{"formula": "GaAl₃P₃Sb", "sg": "#8", "case": "ε_[010] = -1%, uniaxial", "xc": "LDA", "calculated band gap [eV]": 0.1}
{"formula": "β-Sn", "sg": "I41/amd", "case": "+1% uniaxial strain along [001]", "xc": "r2SCAN-L", "calculated band gap [eV]": 0.0, "lab value": "unstrained Sn (I41/amd): band gap 0 eV (a metal, no gap)"}
{"formula": "Co₂AlSi₂", "sg": "#164", "case": "+1% biaxial strain parallel to (0001)", "xc": "LDA", "calculated band gap [eV]": 0.0}
{"formula": "In2B3P2Sb3", "sg": "Imm2", "xc": "AM05", "calculated band gap [eV]": 0.0}
{"formula": "Rb2NaAgTiSe4", "sg": "C222", "xc": "HSE06", "calculated band gap [eV]": 2.4}
{"formula": "Sc₂CH₂", "sg": "#164", "case": "lattice fixed to that of Sc₂CF₂", "xc": "r2SCAN+D3(BJ)", "calculated band gap [eV]": 0.0}
{"formula": "KInO₂", "sg": "#160", "case": "lattice fixed to that of KScO₂", "xc": "r2SCAN", "calculated band gap [eV]": 3.2}
{"formula": "L10 FePt", "case": "[100] axis strained by +3%, remaining dimensions unchanged", "xc": "r2SCAN", "calculated band gap [eV]": 0.0}
{"formula": "BaZrN₂", "sg": "#129", "xc": "HISS", "calculated band gap [eV]": 2.6, "lab value": "band gap 1.97 eV (polycrystal, optical absorption edge)"}
{"formula": "α-Sb₂Te₃", "case": "[11̄00] axis strained by +1.6%, remaining dimensions unchanged", "xc": "r2SCAN0+SOC", "calculated band gap [eV]": 0.6, "lab value": "unstrained Sb2Te3 (rhombohedral, R-3m): band gap 0.3 eV"}
{"formula": "zinc-blende MnTe", "xc": "PBEsol+SOC", "remark": "not the ground state", "calculated band gap [eV]": 0.0, "lab value": "MnTe (zincblende, F-43m): band gap 3.18 eV (film, 10 K)"}
{"formula": "V₂FePd₅", "sg": "#139", "xc": "HSEsol", "calculated band gap [eV]": 0.0}
{"formula": "In₂BiSbSe₄Te₂", "sg": "#8", "xc": "PBEsol0", "calculated band gap [eV]": 1.1}
{"formula": "InGeS₃", "sg": "#12", "case": "-3% biaxial strain parallel to (001)", "xc": "HSE06+D3(BJ)", "calculated band gap [eV]": 2.0}
{"formula": "Heusler FeCo₂Ge", "case": "ε_[111] = +0.8%, uniaxial", "xc": "HSE06", "calculated band gap [eV]": 0.0}
{"formula": "BeZn3Te4", "sg": "P-43m", "case": "+3% biaxial strain in the (001) plane", "xc": "CAM-B3LYP", "calculated band gap [eV]": 4.8}
{"formula": "Cs₂NaInH₆", "sg": "#225", "xc": "DD-RSH-CAM", "calculated band gap [eV]": 3.3}
{"formula": "Ca4Sc4Ga2O13", "sg": "I-42m", "xc": "CAM-B3LYP", "calculated band gap [eV]": 8.0}
{"formula": "LaSc₄", "sg": "#139", "case": "ε_[001] = +2.4%, uniaxial", "xc": "AM05", "calculated band gap [eV]": 0.0}
{"formula": "TaAu₃", "sg": "#123", "xc": "PBEsol", "calculated band gap [eV]": 0.0}
{"formula": "Cs₂TeO₃", "sg": "#150", "xc": "HSE06", "calculated band gap [eV]": 4.7}
{"formula": "chalcopyrite BeSiN₂", "case": "+1.5% biaxial (100) strain at constant perpendicular cell length", "xc": "TPSS", "calculated band gap [eV]": 3.6}
{"formula": "Ba3CdSn2O8", "sg": "Pm", "xc": "HSE06", "calculated band gap [eV]": 3.4}
{"formula": "Rb₂TiBr₆", "sg": "#87", "xc": "LDA", "calculated band gap [eV]": 1.2}